First-principles data

[r²SCAN] zinc-blende ZnPo: mean atomic volume = 32 Å3/atom [experiment: volume = 31.39 Å³/atom (diffraction)]